DFT results

Within DFT (LDA), a sheet of 1T-SnSe2 (P-3m1) (1 layer) is found to have an ionisation energy of 6.1 eV.
The (10-11) surface of SiSn (R-3m) (3.6 Å film, hydrogen-capped) was studied in DFT-PBE, where its ionisation energy equals 5.1 eV.
An atomically thin sheet of MoSeTe (#160) (N = 2 layers) was studied in PBE+D3(BJ) (remark: doubtful), where its ionisation energy equals 4.1 eV.
the β-SnF₂ (001) surface (slab thickness = 12.4 Å) was studied in DFT-PBEsol (remark: doubtful: the cells may differ in a second way, such as a distortion that only some of them made, so their differences needn't come from the stated change), where its ionisation energy equals 5.7 eV.
Within rev-vdW-DF2, an atomically thin sheet of PbBrI (#160) (N = 2 layers) (remark: doubtful) is found to have an ionisation energy of 6.5 eV.
the rock-salt PbTe (001) surface (#225) (slab thickness = 12.9 Å) was studied in LAK (remark: doubtful: the k-points may have missed a band edge, or a crossing of bands), where its ionisation energy equals 4.6 eV. Experiment gives PbTe (Fm-3m) an ionisation energy of 4.9 eV (photoemission threshold).
An atomically thin sheet of PtS₂ (#164) (N = 2 layers) was studied in DFT-PBE, where its ionisation energy equals 5.3 eV.
The (11-20) surface of MgZnO2 (R-3m) (7.6 Å film) was studied in PBE+D3(BJ), where its ionisation energy equals 4.7 eV.
the Al₃Ga₂P₂As₃ (100) surface (#44) (slab thickness = 4.0 Å) was studied in PBE+D3, where its ionisation energy equals 5.3 eV.
Within DFT-PBEsol, the (100) surface of ZrO2 (P42/nmc) (9.1 Å film) is found to have an ionisation energy of 5.1 eV.
Within DFT-PBEsol, the Si₂CGe (010) surface (#8) (slab thickness = 3.5 Å) is found to have an ionisation energy of 4.9 eV.
A sheet of GeBiSbTe4 (Pm) (1 layer) was studied in DFT-HSE06 (remark: doubtful), where its ionisation energy equals 4.7 eV.
Within DFT-r2SCAN, the α-quartz BeF₂ (0001) surface (#152) (slab thickness = 8.7 Å) is found to have an ionisation energy of 10.2 eV.
Within HSE06@PBE, the HfCs₂Cl₆ (110) surface (#225) (slab thickness = 10.9 Å) is found to have an ionisation energy of 8.1 eV.
Within DFT-HSE06, the (100) surface of Hg2ZnTeS2 (Imm2) (4.3 Å film) is found to have an ionisation energy of 6.0 eV.
the FeSr₂H₆ (111) surface (#225) (slab thickness = 12.9 Å) was studied in DFT-PBE (remark: doubtful), where its ionisation energy equals 2.4 eV.
Within DFT (LDA), an atomically thin sheet of 2H-WS₂ (#194) (1-layer slab) is found to have an ionisation energy of 5.9 eV. As measured, WS2 (R3m) has an ionisation energy of 5.74 eV (film, 1 layer).
Within PBE+D4, the GaInN₂ (11-20) surface (#156) (slab thickness = 6.7 Å) is found to have an ionisation energy of 5.4 eV.
Within DFT-PBEsol, the Al₂GaAs₂P (11-20) surface (#156) (slab thickness = 7.9 Å) is found to have an ionisation energy of 5.4 eV.
the AlNO₄ (100) surface (#82) (slab thickness = 6.9 Å) was studied in PBE+D3, where its ionisation energy equals 6.9 eV.
Within DFT-PBE, the β-Si₃N₄ (0001) surface (slab thickness = 4.4 Å) is found to have an ionisation energy of 5.8 eV.
Within rSCAN, a sheet of Al5GaTe3Se3 (remark: doubtful) is found to have an ionisation energy of 5.7 eV.
Within DFT (LDA), a sheet of SbGaSe2Te (C2/m) (2 layers) is found to have an ionisation energy of 5.1 eV.
The (110) surface of zinc-blende GaP (F-43m) (11.6 Å film) was studied in rSCAN, where its ionisation energy equals 5.7 eV. In the lab, it shows an ionisation energy of 6.01 eV ((110) face).
Within optB88-vdW, Nb substituting for Ta in a sheet of TaIrTe4 (16.7% Nb) is found to have an ionisation energy of 4.6 eV.
the Al₂Ga₃P₂As₃ (11-20) surface (#160) (slab thickness = 8.0 Å) was studied in SCAN, where its ionisation energy equals 5.5 eV.
the GaInSb₂ (11-20) surface (#156) (slab thickness = 6.7 Å) was studied in DFT-PBEsol, where its ionisation energy equals 4.9 eV.
An atomically thin sheet of r-BN (#160) (N = 2 layers) was studied in r2SCAN+rVV10 (remark: doubtful), where its ionisation energy equals 6.1 eV.
Within DFT-PBE, the Al₂GaIn₂Sb₅ (11-20) surface (#160) (slab thickness = 4.5 Å) is found to have an ionisation energy of 4.9 eV.
the TiGeO₄ (001) surface (#14) (slab thickness = 4.9 Å) was studied in DFT-PBEsol, where its ionisation energy equals 7.1 eV.
Within DFT-r2SCAN, the GaIn₂P₃ (010) surface (#44) (slab thickness = 12.1 Å) is found to have an ionisation energy of 5.3 eV.
An atomically thin sheet of Hf₃S₄Se₂ (#12) (1-layer slab) was studied in rev-vdW-DF2, where its ionisation energy equals 6.1 eV.